Computed values

[GW (G0W0 from HSE06)] ScGaAu2O6 (P2/m): calculated smallest direct gap = 3.424 eV
[PBEsol+D3] gallium aluminum antimonide (GaAl2Sb3) (I-4m2, #119): calculated smallest direct gap = 0.831 eV
[ωB97X] CsLiZnS2 (I-4m2): calculated smallest direct gap = 8.418 eV
[mTASK] MgZnSSe (R3m, #160), under 1.5 GPa pressure: calculated smallest direct gap = 3.526 eV
[HSE06] rock-salt zinc(II) oxide, +1% uniaxial deformation along [001]: calculated smallest direct gap = 3.845 eV, energy relative to the unstrained cell = 0.411 meV/atom, uniaxial stress, positive in tension = 1.337 GPa; vs measured: unstrained ZnO (P63mc): band gap = 3.2 eV (300 K)
[PBEsol+D3(BJ)] antimony sulfide iodide (SbSI) (P3m1, #156): calculated smallest direct gap = 1.344 eV; vs measured: SbSI (phase not stated): smallest direct gap = 2.03 eV (thermoabsorption)
[GLLB-SC] beryllium mercury zinc selenide (Be2HgZnSe4) (Cm, #8), +1.8% [100]/[010] shear strain: calculated smallest direct gap = 2.031 eV
[HSE06+D3(BJ)] AsTeCl (P6_3mc, #186): calculated smallest direct gap = 1.616 eV
[HSE06] MgZnO2 (P4/mmm), at 10 GPa: calculated smallest direct gap = 5.044 eV; vs measured: MgZnO2 (alloy, P63mc): band gap = 4.5 eV (film)
[HSE06] GePb2Te3 (P-3m1, #164), under 2 GPa pressure: calculated smallest direct gap = 0.927 eV
[rVV10] Be2Si2PSb3 (C2, #5), fixed Be2Si2PAs3 cell: calculated smallest direct gap = 0.392 eV
[CAM-B3LYP] gallium(III) nitride (GaN) (R3m, #160): calculated smallest direct gap = 6.146 eV; vs measured: GaN (wurtzite, P63mc): band gap = 3.5 eV (300 K)
[PBEsol+D3(BJ)] B4PAs2Sb (Pmm2, #25), (100)-plane biaxial strain: +1%: calculated smallest direct gap = 0.580 eV
[PBE0] GeSb2Se4 (R-3m), -2.25% uniaxial strain along [0001], other dimensions held: calculated smallest direct gap = 0.743 eV
[HSE06] sodium aurate (NaAuO2) (Cmcm, #63): calculated smallest direct gap = 3.284 eV
[HSE06] cadmium(II) telluride (CdTe), (110)-plane biaxial strain: +1%: calculated smallest direct gap = 1.416 eV; vs measured: unstrained CdTe (cubic, F-43m): band gap = 1.45 eV